WC-type ZrS; PET-OMAD-S (machine-learned potential); volume 17 Å³ per atom; vs lab value: ZrS (P4/nmm): volume = 19.88 Å³/atom (diffraction)
CaLaInSn (space group #216); DFT-HSE06; volume 30 Å³ per atom
Ge2SeS (space group #8); r²SCAN+rVV10; volume 23 Å³ per atom
C15 LaNi2 (space group #227); DFT-HSE06; volume 16 Å³ per atom; vs lab value: volume = 16.80 Å³/atom (diffraction)